Calculated properties

[DFT-HSE06] Tl₂CoFeO₆ (space group R3): Eg (HSE06) = 2.00 eV
[DFT-HSE06] LiCuS₄ (space group Pna2₁): Eg (HSE06) = 0.00 eV
[DFT-HSE06] Pb₂ThO₄ (space group I4/mmm): Eg (HSE06) = 2.82 eV
[DFT-HSE06] CsPCl₆ (space group R3̄m): Eg (HSE06) = 2.54 eV
[DFT-HSE06] TlSnIF₂ (space group Cm): Eg (HSE06) = 3.15 eV
[DFT-HSE06] ThCr2Si2-type BaZn₂As₂: Eg (HSE06) = 0.28 eV; vs experiment: band gap 0.23 eV (tetragonal ThCr2Si2-type (beta), ceramic, four-probe dc conductivity)
[DFT-HSE06] TaO2 (space group P21/c): Eg (HSE06) = 0.91 eV; vs experiment: TaO2 (P42/mnm): band gap 0.3 eV (film, spectroscopic ellipsometry)
[DFT-HSE06] CaSnSe2 (space group R-3m): Eg (HSE06) = 1.44 eV
[DFT-HSE06] TlSrPS4 (space group Pnma): Eg (HSE06) = 2.85 eV
[DFT-HSE06] K3BP2 (space group C2/c): Eg (HSE06) = 2.41 eV
[DFT-HSE06] Tl₂PbHfSe₄ (space group C2/c): Eg (HSE06) = 1.03 eV
[DFT-HSE06] K₂MgSnI₆ (space group P312): Eg (HSE06) = 3.52 eV